Simulation summary

[PBEsol] trigonal Mg2CdZnS4 in #156: static dielectric constant = 8.1
[HSE06] LiYTe2 in P3m1: calculated band gap = 2.06 eV
[PBEsol] orthorhombic Cd2OSe in #62, on the lattice of Cd2OS: calculated band gap = 0.00 eV
[PBEsol] orthorhombic BaSi2 in #62, -1.6% biaxial strain in the (010) plane: volume = 27.1 Å³/atom; vs measured: unstrained BaSi2 (Pnma): volume 29.03 Å³/atom (diffraction)
[optB88-vdW] orthorhombic Y2AlSi3 in #44: formation energy = -0.57 eV/atom
[PBEsol] tetragonal HfPS in #129: resistivity times mean free path, ρλ (in the basal plane) = 10.86 10⁻¹⁶ Ω m², Poisson's ratio (Hill average) = 0.304, longitudinal speed of sound in a polycrystal = 5.103 km/s, transverse speed of sound in a polycrystal = 2.707 km/s, elastic Debye temperature = 356.9 K
[r2SCAN] orthorhombic CdSnO3 in #63, on the lattice of SrSnO3: lowest optical phonon at the zone centre (negative if imaginary) = 19.66 cm⁻¹
[PBEsol] trigonal CsNa2ScP2O8 in #164: bulk modulus = 70 GPa
[r2SCAN] monoclinic TaNb3PN3 in #8 (remark: without LO-TO splitting): highest zone-center phonon frequency = 544 cm-1
[LAK] tetragonal Mg2NiPd3Al2 in #107 (remark: doubtful: it includes the strain energy of another functional's geometry): energy of mixing from MgNi2Al and MgPd2Al in the P4/mmm structure = 15.80 meV/atom
[PBEsol] α-quartz SiO2 in P3221, at 3 GPa: shear modulus (Hill average) = 39.17 GPa, Young's modulus (Hill average) = 91.81 GPa, elastic constant C11 = 82.60 GPa, elastic constant C12 = 24.31 GPa, elastic constant C13 = 22.42 GPa; vs measured: SiO2 (P3221) at ambient pressure: C12 6.868 GPa (303 K, resonant ultrasound spectroscopy); SiO2 (alpha quartz, P3121) at ambient pressure: C11 86.05 GPa (single crystal); SiO2 (quartz, P3121) at ambient pressure: shear modulus 45 GPa (isotropic polycrystalline average), Young's modulus 76 GPa (single crystal, whisker, tensile along whisker axis); SiO2 (α quartz, P3121) at ambient pressure: C13 11.9 GPa (single crystal)
[r2SCAN] Ag3Al in Pmm2, on the lattice of Ag3In (remark: doubtful: the k-mesh, or the interpolation on it, may be too coarse): density of states within about 0.2 eV of the Fermi level = 0.309 states/eV per atom
[PET-OMat-S (machine-learned potential)] trigonal In3As2Sb in #157: bulk modulus = 41 GPa
[r2SCAN] rhombohedral NiCu2In4 in #166, on the lattice of NiAu2In4: mean distance to the nearest neighbour = 2.640 Å, mean distance from the Cu site to its 8 nearest neighbours = 2.806 Å
[vdW-DF3-opt1] Ti2Mo2Se5Te3 in P3m1, +1% biaxial strain in the (0001) plane: volume = 23.0 Å³/atom
[PET-MAD-S 1.6 (machine-learned potential)] CsRbTe in F-43m: longitudinal speed of sound in a polycrystal = 2.390 km/s, transverse speed of sound in a polycrystal = 1.316 km/s, elastic Debye temperature = 114.3 K
[HSE06] tetragonal TaPt6Al in #123: calculated band gap = 0.00 eV
[PET-OMAD-S (machine-learned potential)] Zn4SSe3 in P3m1, -1.5% biaxial strain in the (0001) plane: energy relative to the unstrained cell = 4.072 meV/atom, mean in-plane stress, positive in tension = -2.071 GPa
[r2SCAN] trigonal RbPtO6I in #149, +1.6% biaxial strain in the (11-20) plane: strain normal to the (11-20) plane = -1.019 %
[HSE06+BSE] tetragonal AlN in #136, at 3 GPa: refractive index at 589 nm with excitons = 2.137; vs measured: AlN (P63mc) at ambient pressure: refractive index 2.15 (infrared)
[r²SCAN+D4] rhombohedral KN3 in #166: mean electron effective mass = 1.05 m_e
[r2SCAN] tetragonal NaLiAg2HfS4 in #111: lowest optical phonon at the zone centre (negative if imaginary) = 37.58 cm⁻¹, mean electronic relative permittivity = 4.097, long-wavelength refractive index (mean over directions) = 2.024, birefringence (extraordinary less ordinary index) = -0.177
[HSE06] trigonal KNaCu2Se2 in #164, -2% biaxial strain in the (0001) plane: lowest optical phonon at the zone centre (negative if imaginary) = 49.78 cm⁻¹
[PET-OMAD-S (machine-learned potential)] hexagonal ZnSe, at 3 GPa: volume = 21.4 Å³/atom; vs measured: ZnSe (P63mc) at ambient pressure: volume 22.39 Å³/atom (diffraction)
[BLYP] tetragonal YZrZnCd in #139: calculated band gap = 0.00 eV
[HSE12s] Ti2CuSn in P4/mmm: lowest optical phonon at the zone centre (negative if imaginary) = 109.3 cm⁻¹
[HSE06] tetragonal Ir2Co4AlGa5 in #139: calculated band gap = 0.00 eV
[r2SCAN] tetragonal ZnTl2Se4 in #121: density = 6.529 g/cm³, mean distance to the nearest neighbour = 2.529 Å, lattice constant a = 5.935 Å, lattice constant c = 11.41 Å, mean distance from the Tl site to its 4 nearest neighbours = 2.681 Å
[r2SCAN] hexagonal CaVB4 in #191: volume = 9.6 Å³/atom
[HISS] orthorhombic Hf2ZrPd3Zn6 in #44: density of states within about 0.4 eV of the Fermi level = 0.328 states/eV per atom
[PBEsol] monoclinic Rb2NaInI4 in #10, -0.75% biaxial strain in the (100) plane: lowest optical phonon at the zone centre (negative if imaginary) = 23.26 cm⁻¹, mean electronic relative permittivity = 3.786, long-wavelength refractive index (mean over directions) = 1.946
[r2SCAN] hexagonal Sc4SbGaN2 in #187: volume = 16.3 Å³/atom